With rigid-ion Morse (force field), we obtain for GeO<sub>8</sub>Ti<sub>3</sub> [P312, trigonal] ([0001] axis strained uniaxially by -3%) (remark: doubtful; without LO-TO splitting) a highest Γ-point phonon frequency of 1037 cm^-1.
With MACE-MPA-0 (machine-learned potential), we obtain for HgPbSeTe [P3m1, trigonal] (remark: without LO-TO splitting) a highest Γ-point phonon frequency of 118 cm^-1.
With r²SCAN, we obtain for iron diboride (FeB<sub>2</sub>) [Pnma, orthorhombic] (biaxially strained by +2% in the (010) plane) (remark: without LO-TO splitting) a highest Γ-point phonon frequency of 947 cm^-1.
Calculations on CuNiZn<sub>2</sub> [Pmmm, orthorhombic] (biaxially strained by +2.4% in the (010) plane) with vdW-DF-cx (remark: without LO-TO splitting) yield a highest Γ-point phonon frequency of 258 cm^-1.
With PET-OMAD-S (machine-learned potential), we obtain for MgTe<sub>2</sub>Zn [P3m1, trigonal] (remark: without LO-TO splitting) a highest Γ-point phonon frequency of 261 cm^-1.
With PBE+D3(BJ), we obtain for SSeZr [C2/m, monoclinic] ([010] axis strained uniaxially by +0.75%) (remark: without LO-TO splitting) a highest Γ-point phonon frequency of 309 cm^-1.
With PBE, we obtain for La<sub>2</sub>P<sub>2</sub>TeZn [P-6m2, hexagonal] (biaxially strained by +1.5% in the (0001) plane) (remark: without LO-TO splitting) a highest Γ-point phonon frequency of 414 cm^-1.
Calculations on trigonal tellurium [P3<sub>2</sub>21, trigonal] ([11-20] axis strained uniaxially by +0.8%) with PBEsol+D3 (remark: without LO-TO splitting) yield a highest Γ-point phonon frequency of 131 cm^-1. Experimentally, unstrained Te (P3221) has a highest zone-centre phonon of 141 cm⁻¹ (Raman at room temperature).